Calculated properties

CuInTe2 (space group I-42d) was studied in r²SCAN, where its average volume per atom equals 30 A^3/atom. In the lab, it shows a volume of 29.33 Å³/atom (diffraction).
AgAuS (space group Fd$\bar{3}$m, no. 227) was studied in r2SCAN+rVV10, where its average volume per atom equals 25 A^3/atom.
Within r2SCAN+rVV10, A15 Ta3Ge (space group Pm-3n) is found to have an average volume per atom of 17 A^3/atom.
Within r2SCAN+rVV10, Ni$_2$AlTe$_2$ (space group R$\bar{3}$m, no. 166) is found to have an average volume per atom of 19 A^3/atom.